Compound  Symmetry  System  Functional  Remark  Volume [Å³/atom]  experiment
AlLuTa<sub>2</sub>O<sub>8</sub>  P2  -  GGA-PBE  -  11.5  -
ordered Cd<sub>0.5</sub>Zn<sub>0.5</sub>MnSe<sub>2</sub>  Pm  -  MACE-MPA-0 (machine-learned potential)  not the ground state  26.5  -
rock-salt KBr  Fm-3m  -  PET-OMat-S+D3(BJ) (machine-learned potential)  -  35.4  volume 35.94 Å³/atom (diffraction)
calcite CaCO<sub>3</sub>  -  -  r2SCAN+D4  -  12.2  volume 12.14 Å³/atom (diffraction)
zinc-blende GaAs  -  +1% uniaxial strain along [110]  RPBE  -  25.3  unstrained GaAs (F-43m): volume 22.59 Å³/atom (diffraction)
LiInBr<sub>4</sub>  Cmmm  -  PBE+D3(BJ)  -  27.4  -
hexagonal diamond Si  -  -  r2SCAN+rVV10  -  20.0  Si (Fd-3m): volume 20.02 Å³/atom (298 K, diffraction)
TiSn3O8  I-42m  -  DFT-LDA  -  10.6  -
ordered SnS<sub>0.5</sub>Te<sub>0.25</sub>Se<sub>0.25</sub>  Pm  +2.4% biaxial strain in the (001) plane  rVV10  -  30.0  -
WMoGe2Si2  Cm  +2.4% biaxial strain in the (010) plane  GGA-PBEsol  -  14.6  -
CoAl<sub>2</sub>B<sub>6</sub>  R-3m  -  MACE-MPA-0 (machine-learned potential)  not the ground state  8.1  -
6H-SiC  P63mc  started as P63mc  SevenNet-l3i5 (machine-learned potential)  -  10.5  volume 10.36 Å³/atom (6-layer polytype, diffraction)
rock-salt ScS  -  +0.75% biaxial strain in the (110) plane  GGA-PBEsol  -  17.3  unstrained ScS (Fm-3m): volume 17.23 Å³/atom (diffraction)
B20 MnSi  -  -  PET-OMat-S (machine-learned potential)  -  11.6  volume 11.82 Å³/atom (diffraction)
Cr<sub>2</sub>SbTe  P-6m2  -1.2% biaxial strain in the (0001) plane  r2SCAN+rVV10  -  21.8  -
TiSi  Cmmm  -1% biaxial strain in the (010) plane  GGA-PBE  -  14.6  -
Ga7P4Sb3  Cm  Cm order with 33% unlike pairs  PET-OMAD-S+D3(BJ) (machine-learned potential)  -  22.6  -
Fe<sub>7</sub>Ge<sub>4</sub>  P-6m2  -0.5% biaxial strain in the (11-20) plane  GGA-PBE  -  12.9  -
NaTiNBr  R3m  +1.5% biaxial strain in the (0001) plane  optB86b-vdW  -  16.4  -
ordered AlAs<sub>0.5</sub>P<sub>0.5</sub>  R3m  -  MACE-MPA-0+D3(BJ) (machine-learned potential)  -  21.4  -
Sc2O3  R3m  -  GGA-PBEsol  -  12.1  Sc2O3 (Ia-3): volume 11.96 Å³/atom (diffraction)
ordered Si<sub>0.5</sub>Ge<sub>0.125</sub>Sn<sub>0.375</sub>  P2  -1% biaxial strain in the (001) plane  GGA-PBE  -  25.9  -
Ga7BAs8  Pm  -  PET-OMAD-S (machine-learned potential)  -  21.3  -
ZnTe  F-43m  -  SevenNet-l3i5 (machine-learned potential)  -  29.6  volume 28.22 Å³/atom (diffraction)